Calculated properties

α-GaAsO4 by PBE0@PBE -> calculated direct gap Eg,dir 5.769 eV
triclinic HfZrCl8 [No. 2], -2.4% biaxial strain in the (100) plane by HSE06@PBE -> calculated direct gap Eg,dir 5.164 eV
BaSrTi2O6 [R3m], +2% biaxial strain in the (0001) plane, other dimensions held by PBE+U -> calculated direct gap Eg,dir 2.680 eV; vs experiment: BaSrTi2O6 (alloy, Pm-3m): smallest direct gap = 3.96 eV (film, optical transmittance)
monoclinic SiGe5N8 [No. 6], +1.6% uniaxial strain along [010] by PBE -> calculated direct gap Eg,dir 2.214 eV
tetragonal HfZrTi2O8 [No. 119], on the lattice of HfZrSi2O8 by PBEsol -> calculated direct gap Eg,dir 3.965 eV
rhombohedral RbLiTa2O6 [No. 146], on the lattice of KLiTa2O6 by HSE06@PBE -> calculated direct gap Eg,dir 4.629 eV
rhombohedral Sr2BN2Br [No. 166], -3% biaxial strain in the (0001) plane by r²SCANh -> calculated direct gap Eg,dir 4.334 eV
SrCaO2 [R-3m] by r2SCAN -> calculated direct gap Eg,dir 4.124 eV
orthorhombic BaSrMn2O5 [No. 26], spins alternating (010) planes by PBE -> calculated direct gap Eg,dir 0.520 eV
rhombohedral CdZnTe2 [No. 160], at 0.5 GPa by mBJ -> calculated direct gap Eg,dir 1.802 eV
SnO2 [P3221] by SCAN -> calculated direct gap Eg,dir 2.330 eV; vs experiment: SnO2 (P42/mnm): band gap = 3.6 eV (bulk)
vacancy-ordered double perovskite Rb2SnBr6 [Fm-3m] by r²SCAN0 -> calculated direct gap Eg,dir 3.278 eV